Calculated properties

crystal	symmetry	system	method	remark	estimated energy of Ce³⁺'s lowest 4f-5d absorption [eV]
Ba₂CuScO₄ (barium copper scandium oxide)	P4/mmm	-	r2SCAN+U ΔSCF, scaled to measurement	-	2.18
SrMgH₄ (strontium magnesium hydride)	Cmc2₁	-	r2SCAN+U ΔSCF, scaled to measurement	-	2.90
BaZnGeS4	I222	-	r2SCAN+U ΔSCF, scaled to measurement	-	3.16
NaYSe₂ (sodium yttrium selenide)	Pmmn	-	PBEsol ΔSCF, scaled to measurement	-	2.72
Ca₂SeCl₂	P3̄m1	-	PBEsol ΔSCF, scaled to measurement	-	3.37
Sr₂GeO₄	P2₁/c	-	r2SCAN+U ΔSCF, scaled to measurement	-	3.53
BaSe₂O₅	P2₁/c	-	PBEsol ΔSCF, scaled to measurement	-	4.12
Ba2Ca2(PO4)2(SeO3)	P21/c	site: Ba2	r2SCAN+U ΔSCF, scaled to measurement	in a strongly distorted host	3.89
Lu(SeO₃)F	P2₁/c	-	r2SCAN+U ΔSCF, scaled to measurement	-	3.89
A-type Gd₂O₃	-	-	PBEsol ΔSCF, scaled to measurement	-	3.04
orthorhombic CaHfO₃	Pnma	-	r2SCAN+U ΔSCF, scaled to measurement	-	3.83
Ba₂TeBr₂	P3̄m1	-	r2SCAN+U ΔSCF, scaled to measurement	-	3.17
Gd₂GeB₂O₈	Pbcn	-	r2SCAN+U ΔSCF, scaled to measurement	-	3.85
SrHCl	P4/nmm	-	PBEsol ΔSCF, scaled to measurement	-	3.59
Sr₂ZnO₃ (strontium zinc oxide)	C2/c	-	PBEsol ΔSCF, scaled to measurement	-	3.14
SrH(OH)	P4/nmm	-	r2SCAN+U ΔSCF, scaled to measurement	-	3.58